Simulation summary

LuBSe3 (space group R-3c); DFT-LDA; mean atomic volume: 23 Å^3/atom
AlSb, uniaxial strain ∥ [110]: +3%; DFT (PBEsol); mean atomic volume: 30 Å^3/atom [experiment: unstrained AlSb (F-43m): volume 28.86 Å³/atom (diffraction)]
HAlO2 (space group Pmn21), (001)-plane biaxial strain: -1.5%; MACE-MPA-0 (machine-learned potential); mean atomic volume: 7 Å^3/atom [experiment: unstrained HAlO2 (Pmn21): volume 7.05 Å³/atom (diffraction)]
Mg8Pb3Ge (space group Pm-3m); PET-OMAD-S (machine-learned potential); mean atomic volume: 25 Å^3/atom
Na2O (space group Fm-3m); PET-MAD-S 1.6 (machine-learned potential); mean atomic volume: 14 Å^3/atom [experiment: volume 14.25 Å³/atom (diffraction)]
LaAuGe (space group P63mc), external pressure of 1 GPa; r2SCAN meta-GGA; mean atomic volume: 24 Å^3/atom [experiment: LaAuGe (P63mc) at ambient pressure: volume 23.45 Å³/atom (diffraction)]
antifluorite Rb2S; PBE+D2; mean atomic volume: 38 Å^3/atom [experiment: volume 37.31 Å³/atom (diffraction)]
B1 MgS; DFT (PBE); mean atomic volume: 18 Å^3/atom [experiment: volume 17.61 Å³/atom (diffraction)]
L12 CuPt3 (space group Pm-3m); DFT (PBEsol); mean atomic volume: 14 Å^3/atom
Mo6SiGe (space group Pm-3); DFT-LDA; mean atomic volume: 14 Å^3/atom
rock-salt NaF (space group Fm-3m), -2% uniaxial strain along [110]; r2SCAN+D4; mean atomic volume: 12 Å^3/atom [experiment: unstrained NaF (Fm-3m): volume 12.49 Å³/atom (341 K, diffraction)]
ilmenite-type MgSnO3 (space group R-3); LDA+U; mean atomic volume: 11 Å^3/atom